DFT results

* Ag2GeS2Se (Cmc2_1), (110) slab, 18.0 Å film: vdW-DF3-opt2 CBM depth below vacuum 5.0 eV
* PdZrSi (Pnma), substitutional Y impurity at the Zr site, 1 in 8: r2SCAN substitutional energy 0.3 eV
* CuAl2-type NiTa2, substitutional In impurity at the Ta site, 1 in 16: optPBE-vdW DOS within ~0.4 eV of EF 0.917 states/eV per atom
* RbIF, (101) surface slab, about 8 Å thick (on the ordered crystal's own axes), with Na for the outermost Rb: optB88-vdW CBM depth below vacuum 3.7 eV
* NiCoB2 (Amm2): r2SCAN DOS within ~0.4 eV of EF 0.446 states/eV per atom, formation energy referenced to the Cmcm phases of CoB and NiB 7.004 meV per atom
* 2H-MoTe2 (P63/mmc), Mn substituting for Mo, 1 in 8: DD-RSH-CAM calculated widest gap in the density of states around EF 0.265 eV, calculated energy gap between occupied and unoccupied states 0.265 eV, net spin magnetic moment per cell 1 μB, maximum local spin moment 4.179 μB; vs measured: undoped MoTe2 (2H hexagonal, P63/mmc): band gap 0.83 eV
* SrHfIr2Al (I-4m2), Zr substituting for Hf, 1 in 5: MS1 (remark: doubtful: it includes the strain energy of another functional's geometry) substitutional energy 0.1 eV
* Nb3B4 (C2/m), substitutional F impurity at the B site (9-fold site), 1 in 20: r2SCAN a-axis length 4.563 Å, lattice parameter b 14.24 Å, lattice constant c 3.164 Å, ⟨dNN⟩ (dopant site, 2-fold coordination) 2.165 Å, relative change in mean atomic volume 1.267 %
* Cu4Ag2Ni (R3m), (11-20) slab, 4.0 Å film: EAM (force field) surface energy γ 1.5 J/m^2
* MnTe2 (P-3m1), substitutional Fe impurity at the Mn site, 1 in 9: MACE-MPA-0 (machine-learned potential) (remark: doubtful: it includes the strain energy of another functional's geometry) substitutional energy 0.6 eV
* In4MgSr5, (110) surface slab, about 9 Å thick, with Ga for the outermost In: HSE06 work function 3.1 eV
* Nb2Ru (P-3m1), (11-20) surface, 4.5 Å film: MS-PBEl DOS within ~0.2 eV of EF 1.104 states/eV per atom
* Ga2Ir4ScMg (P4/mmm), neutral Ir on the Ga site (site 1 of 2), 32-atom cell, from the pure elements: HSE06 (remark: doubtful: it includes the strain energy of another functional's geometry) formation enthalpy 3.4 eV
* ordered TiIrSi0.5Ge0.5 (P-6m2): mBEEF E_f -0.8 eV atom⁻¹
* ScMnRuSi2 (I-4m2), (100) surface, 5.8 Å film: PBEsol+DMFT largest persistent d-electron local moment in the paramagnet 3.366 μB, largest instantaneous d-shell moment m_inst 3.532 μB
* Cr2SrAs2 (I4/mmm), neutral Cr vacancy defect, 25-atom cell, from the pure elements: PET-OMat-S (machine-learned potential) (remark: not the ground state) formation enthalpy 0.3 eV
* Co5MoTi6 (Cmmm), (010) slab, 18.8 Å film: PBEsol surface energy γ 2.2 J/m^2
* Tl3U (Pm-3m): r²SCAN+SOC DOS within ~0.4 eV of EF 0.613 states/eV per atom, maximum local spin moment 2.558 μB, maximum magnitude of the site-projected orbital moment 1.387 μB; vs measured: ordered moment 1.6 μB (AuCu3 type, for U, 4.2 K, neutron diffraction)
* SrCuSeF (P4/nmm), (100) surface, 6.0 Å film: HSE06 avg. NN distance rNN 2.391 Å, slab thickness d between the centres of the outermost atoms 4.444 Å, shortest interatomic distance d_min 2.359 Å
* Ga3NP2 (I-4m2), neutral Ga interstitial, 30-atom cell, from the pure elements: PBEsol formation enthalpy 1.4 eV
* Sr7Ba2 (P-3m1), neutral Ba self-interstitial, 36-atom cell, Ba-rich: LDA (remark: doubtful: it includes the strain energy of another functional's geometry) formation enthalpy 1.8 eV
* B2CS (I-42d): HSE06 a-axis length 4.130 Å, lattice constant c 8.173 Å, crystal density 3.130 g/cc, avg. NN distance rNN 1.719 Å, shortest interatomic distance d_min 1.643 Å
* YMg2Sr (P4/mmm), neutral Y on the Sr site, 32-atom cell: PBEsol DOS within ~0.4 eV of EF 0.988 states/eV per atom
* GaAg3Mg4 (P4/mmm), substitutional Cd impurity at the Ag site (site 2 of 2), 1 in 12: PBEsol (remark: doubtful) DOS within ~0.4 eV of EF 0.278 states/eV per atom
* AgLaSeTe (R-3m): PBEsol CBM effective mass 0.36 m₀
* ZnIr2Fe (P4/mmm), substitutional Al impurity at the Zn site, 1 in 8: PBEsol DOS within ~0.4 eV of EF 0.888 states/eV per atom, degree of spin polarisation around EF 0.68 %, net spin magnetic moment per cell 0.488 μB, maximum local spin moment 2.380 μB
* Cu2La4O (I4/mmm): SevenNet-0 (machine-learned potential) (remark: doubtful: it relaxed to a cell whose proportions differ from the given one's by over 8%) compression modulus 54 GPa
* GaAl2B3N6 (P31m), (10-10) slab, 4.3 Å film: HSE06@PBE calculated smallest direct gap 3.263 eV
* ordered InTe0.125S0.25Se0.625 (P3m1), neutral In vacancy defect (site 7 of 8), 48-atom cell, from the pure elements: optB88-vdW (remark: doubtful: it includes the strain energy of another functional's geometry) formation enthalpy 2.7 eV
* CoSe (R-3m): LDA volume 17 Å3/atom; vs measured: CoSe (P63/mmc): volume 15.12 Å³/atom (diffraction)
* MoW2Ta (F-43m): r2SCAN E_f -0.1 eV atom⁻¹
* Mg4SnSb (P4/mmm), (101) surface, 11.8 Å film: PBEsol work function 2.9 eV